First-principles data

| formula | symmetry | system | theory | free-carrier plasma frequency ωp [eV] | lab value |
|---|---|---|---|---|---|
| SrPtAs | P63/mmc, No. 194 | wavelength: 633, thickness: 10 | PBEsol, from the optical spectrum | 4.71 | - |
| CaPt2Ge2 | I4/mmm, No. 139 | - | r²SCAN, from the optical spectrum | 5.61 | - |
| BaZnSb8 | P4/nmm | - | r²SCAN+rVV10, from the optical spectrum | 6.43 | - |
| LuAgPb | F-43m, No. 216 | wavelength: 633, thickness: 10 | r²SCAN, from the optical spectrum | 1.77 | - |
| PdAg4Cd2In2 | Fmmm, No. 69 | - | r²SCAN, from the optical spectrum | 7.44 | - |
| KTa3S6 | R-3, No. 148 | - | r²SCAN+rVV10, from the optical spectrum | 3.88 | - |
| AgBaO2 | P4/mmm, No. 123 | - | r²SCAN+rVV10, from the optical spectrum | 4.31 | - |
| SrSbTe2 | P4/mmm, No. 123 | - | r²SCAN+rVV10, from the optical spectrum | 6.76 | - |
| Cu3Te2Se | Pmm2, No. 25 | - | r²SCAN+rVV10, from the optical spectrum | 3.38 | - |
| Sc3ZnC | Pm-3m | - | r²SCAN, from the optical spectrum | 2.38 | - |
| YBCl | Cmcm, No. 63 | - | r²SCAN+rVV10, from the optical spectrum | 4.02 | - |
| Hg4ZrCl5 | Amm2 | wavelength: 633, thickness: 10 | r²SCAN+rVV10, from the optical spectrum | 3.32 | - |
| Cs2SeI4 | I4/mmm, No. 139 | wavelength: 633, thickness: 10 | r²SCAN, from the optical spectrum | 2.99 | - |
| BaNi2Ge | Cmcm, No. 63 | - | r²SCAN, from the optical spectrum | 3.42 | - |
| Ru3Al2 | I4/mmm, No. 139 | - | r²SCAN, from the optical spectrum | 4.56 | - |
| Rh5CdZnIn37 | P1, No. 1 | - | r²SCAN, from the optical spectrum | 2.49 | - |
| Au5Cd | R32, No. 155 | - | r²SCAN, from the optical spectrum | 8.09 | - |
| full-Heusler LuPd2Sn | - | - | r²SCAN, from the optical spectrum | 4.89 | - |
| Na8Pd3As | R3m, No. 160 | - | r²SCAN, from the optical spectrum | 2.63 | - |
| LuCoC | P42/mmc | - | r²SCAN+rVV10, from the optical spectrum | 2.51 | - |
| PdAl2 | Fm-3m, No. 225 | - | r²SCAN, from the optical spectrum | 8.53 | - |
| Li2Mg2HgCd5 | P21/m, No. 11 | - | r²SCAN, from the optical spectrum | 6.41 | - |
| 1T-TaTe2 | P-3m1 | - | r²SCAN+rVV10, from the optical spectrum | 4.05 | TaTe2 (C2/m): plasma energy = 2.83 eV (in the basal plane, 300 K, ab-plane reflectance) |
| CaPdGe3 | I4mm, No. 107 | wavelength: 633, thickness: 10 | PBEsol, from the optical spectrum | 5.20 | - |
| Y5Se4 | I4/m, No. 87 | wavelength: 633, thickness: 10 | PBEsol, from the optical spectrum | 3.33 | - |
| CaTl2Bi | Fm-3m, No. 225 | wavelength: 300, thickness: 10 | PBEsol, from the optical spectrum | 5.60 | - |
| WCoP2 | P63/mmc, No. 194 | - | r²SCAN, from the optical spectrum | 4.44 | - |
| MgPdSn | F-43m, No. 216 | wavelength: 633, thickness: 10 | PBEsol, from the optical spectrum | 7.45 | - |
| PbNbS2 | P63/mmc, No. 194 | - | r²SCAN+rVV10, from the optical spectrum | 4.39 | - |
| Ca2P | R-3m, No. 166 | - | r²SCAN+rVV10, from the optical spectrum | 2.32 | - |
| HgTaS2 | P63/mmc, No. 194 | wavelength: 633, thickness: 200 | PBEsol, from the optical spectrum | 4.07 | - |
| Ca5Zn4Ga | P4/mmm, No. 123 | - | r²SCAN, from the optical spectrum | 5.76 | - |